Compound	Space group	System	Theory	Remark	Calculated band gap [eV]	observed
CsTlCl2	P-3m1	-	GW (G0W0 from PBE)	-	5.6	-
SrZrO3	Pm-3m	on the lattice of BaZrO3	GW (G0W0 from PBE)	-	4.7	-
indium monosulfide	-	2D sheet	PBEsol	-	1.9	-
Li2AuAlN2	Pmn21	-	PBEsol	doubtful: the step to a band edge, which was taken from another method's bands, may not hold here	0.0	-
CsTaSe3	P63mc	-	r²SCAN+rVV10	-	0.3	-
Na4MgAu	I422	-1.5% biaxial strain in the (110) plane	PBEsol	-	0.0	-
NaLiMg2F6	Amm2	-	HSE06@PBE	-	9.4	-
SnSSe	-	2D sheet	HSE06	-	1.5	-
scandium triiodide	P-31m	-	LDA	-	1.7	-
zirconium mononitride	P-6m2	-	PW91	-	0.0	ZrN (Fm-3m): band gap 0 eV (a metal, no gap)
WCo2	P-3m1	-	PBEsol	-	0.0	-
ordered Mg0.4Zn0.6O	Cm	+0.5% axial strain in the [100] direction	HSE06@PBE	-	3.5	Mg0.4Zn0.6O (alloy, wurtzite, P63mc): optical gap 4.35 eV (film, 298 K, direct-gap plot, excitonic edge, barrier layer, optical transmittance)
Cd4AsPCl2	Pm	Pm-ordered, unlike-pair fraction 46%	HSEsol	doubtful: the step to a band edge, which was taken from another method's bands, may not hold here	0.0	-
monoclinic gallia	-	-1.2% (001) biaxial strain	HSE06@PBE	doubtful: the step to a band edge, which was taken from another method's bands, may not hold here	4.1	unstrained Ga2O3 (beta (monoclinic), C2/m): band gap 4.7 eV (XPS O 1s energy loss)
zinc-blende gallium(III) phosphide	F-43m	-	GW (G0W0 from PBE)	-	2.2	band gap 2.24 eV (300 K)
RuPt	P-6m2	+3% (11-20) biaxial strain	WC	-	0.0	-